DFT results

r²SCAN gives a 2D form of AlBCO (remark: doubtful) an ionization potential of 4.3 eV. GGA-PBE predicts that Fe₃Ni₅Zn₂ (P4/mmm) has an E_f of -0.1 eV/atom. DFT-LDA predicts that B3N2As (P63/mmc) has a V/N of 12 Å^3/atom. DFT-LDA gives GaTe (R3m) (remark: doubtful: it includes the strain energy of another functional's geometry) a total energy with respect to the P6̄m2 structure of -1.43 meV/atom. GGA-PBE predicts that NbO₄Ti (Cmmm) has an E_f of -2.8 eV/atom. GW (G0W0 from PBEsol) predicts that 3C-CSi (F4̄3m) (at 2 GPa) has a theoretical Eg^dir of 5.602 eV. When CSi (3C, F-43m) at ambient pressure is measured, the smallest direct gap is 6.0 eV (298 K). GGA-PBE predicts that Hf2Ti2CN3 (Pmm2) (+1.8% shear strain between [010] and [001]) has an average nearest-neighbor distance of 2.185 Å, a minimum first-shell distance around N of 2.133 Å and a longest N bond length in the first coordination shell of 2.292 Å. GGA-PBE predicts that GeO₄Sn (P2₁/m) (remark: doubtful: it includes the strain energy of another functional's geometry) has an E_f of -1.3 eV/atom. GGA-PBEsol predicts that CoGe₂Ni₃Si₂ (Pm) has a V/N of 12 Å^3/atom. HSE predicts that O₂Zr (Fm3̄m) (on the lattice of CeO2) has a theoretical Eg^dir of 4.695 eV. As measured, unstrained O2Zr (monoclinic, P21/c) has a smallest direct gap of 5.3 eV (electron energy loss spectroscopy). HSE predicts that Mn2P2O7 (P21/c) (remark: not the ground state) has a largest single-site spin moment (m_max) of 4.605 Bohr magnetons. GGA-PBEsol predicts that Cd₃SeTe₂ (Cm) (Cm order with 44% unlike pairs) has an E_f of -0.4 eV/atom.